At the DFT (PBEsol) level, the (100) face of tungsten molybdenum silicide WMoSi4 (No. 12) (15.6 Å film) shows a surface formation energy of 2.7 J/m². In experiments on TiO2 (P42/mnm), the band gap is 3.02 eV (rutile, direct). According to RPBE, rutile TiO2 (P42/mnm) has a calculated E_gap of 1.9 eV. Experiment gives BiSI (Pnma) a volume of 29.62 Å³/atom (diffraction). At the DFT (PBEsol) level, BiSI (Pnma) (remark: doubtful: it relaxed to a cell whose proportions differ from the given one's by over 8%) shows a V/N of 30 A^3/atom. Experimentally, NiSi (Pnma) has a formation enthalpy of -89.6 kJ/mol (298 K). According to DFT (PBE), NiSi (Pmmn) (remark: doubtful: it includes the strain energy of another functional's geometry) has an E_f of -0.4 eV atom⁻¹.